{"compound": "PbSn2ZnS4", "space_group": "#8", "system": "under biaxial strain of -1.5% in the (100) plane", "method": "GGA-PBEsol", "remark": "doubtful", "total (electronic + ionic) dielectric constant": 34.6}
{"compound": "MgZrPbO5", "space_group": "#2", "method": "r²SCAN", "remark": "doubtful", "harmonic mean of the directional hole effective masses [m0]": 2.332}
{"compound": "MgZn3O4", "space_group": "R3m", "method": "rMGGAC", "computed direct gap Eg,dir [eV]": 1.641, "experiment": "MgZn3O4 (alloy, P63mc): band gap = 3.83 eV (film, optical absorption)"}
{"compound": "Sr2Ca2AsS2Cl", "space_group": "#44", "method": "r²SCANh", "computed direct gap Eg,dir [eV]": 2.002}
{"compound": "cubic diamond (C)", "system": "uniaxial strain ε = -2.4% along [111]", "method": "GGA-PBEsol", "remark": "without LO-TO splitting", "ω_max(Γ) [cm^-1]": 1380, "experiment": "unstrained C (diamond, Fd-3m): highest zone-centre phonon = 1332 cm⁻¹ (single crystal, Raman)"}
{"compound": "KTlI2", "space_group": "#160", "system": "using the RbTlI2 cell parameters", "method": "TASK", "computed direct gap Eg,dir [eV]": 4.989}
{"compound": "MgCd2ZnSe4", "space_group": "#160", "system": "using the MgCd2ZnS4 cell parameters", "method": "M06-2X", "computed energy band gap [eV]": 4.91}
{"compound": "PbTe3", "space_group": "#123", "method": "DFT-LDA", "mean atomic volume [Å^3/atom]": 31.8}
{"compound": "NiCu2In4", "space_group": "#166", "system": "under biaxial strain of +1% in the (0001) plane", "method": "r²SCAN", "DOS within ~0.2 eV of EF [states/eV per atom]": 0.420, "elastic strain energy [meV atom⁻¹]": 0.998, "average in-plane normal stress (+ tensile, − compressive) [GPa]": 0.921}
{"compound": "L1₂-ordered Pt3Ag", "method": "rVV10", "mean atomic volume [Å^3/atom]": 16.5, "experiment": "volume = 14.83 Å³/atom (diffraction)"}
{"compound": "Si10GeC", "space_group": "Cm", "method": "N12", "mean atomic volume [Å^3/atom]": 17.7}
{"compound": "CaLu2SnO6", "space_group": "#146", "method": "WC", "remark": "doubtful: it includes the strain energy of another functional's geometry", "formation energy per atom [eV/atom]": -2.93}
{"compound": "KLiCdO2", "space_group": "#156", "method": "GGA-PBEsol", "electron band mass [m0]": 0.29}
{"compound": "Na2PtSe2", "space_group": "#36", "system": "+2.4% uniaxial deformation along [010], cell otherwise fixed", "method": "evGW@r²SCAN", "computed energy band gap [eV]": 2.33}
{"compound": "ZrMo2Te6", "space_group": "#162", "method": "HSE", "DOS within ~0.2 eV of EF [states/eV per atom]": 0.383}
{"compound": "YScPtPd", "space_group": "#216", "method": "r²SCAN", "DOS within ~0.2 eV of EF [states/eV per atom]": 0.558, "avg. Fermi velocity vF [10⁵ m/s]": 6.507}
{"compound": "GaAl3As2Bi2", "space_group": "P3m1", "method": "HSE", "remark": "without LO-TO splitting", "ω_max(Γ) [cm^-1]": 360}
{"compound": "BiTeF", "space_group": "#186", "system": "under biaxial strain of +1% in the (0001) plane", "method": "PET-MAD-S 1.6 (machine-learned potential)", "elastic strain energy [meV atom⁻¹]": 1.506, "average in-plane normal stress (+ tensile, − compressive) [GPa]": 0.851}
{"compound": "InCu3S2", "space_group": "#12", "method": "r²SCAN", "electron band mass [m0]": 0.39}
{"compound": "Sr4Ir4TlCdSi2", "space_group": "I4mm", "method": "PET-OMat-S (machine-learned potential)", "bulk modulus [GPa]": 47}
{"compound": "Si2GeSn", "space_group": "#42", "system": "at 3 GPa", "method": "r²SCAN", "mean atomic volume [Å^3/atom]": 24.4}
{"compound": "MnPtCu2", "space_group": "I4/mmm", "method": "PBEsol+SOC", "DOS within ~0.2 eV of EF [states/eV per atom]": 0.427, "maximum site-projected spin moment [Bohr magnetons]": 3.645, "maximum absolute local orbital moment [Bohr magnetons]": 0.015}
{"compound": "CsPbBiI6", "space_group": "P312", "method": "PBEsol+D3(BJ)", "harmonic mean of the directional hole effective masses [m0]": 7.714}
{"compound": "SrCo3Ga2", "space_group": "#191", "method": "SevenNet-0 (machine-learned potential)", "mean atomic volume [Å^3/atom]": 16.0}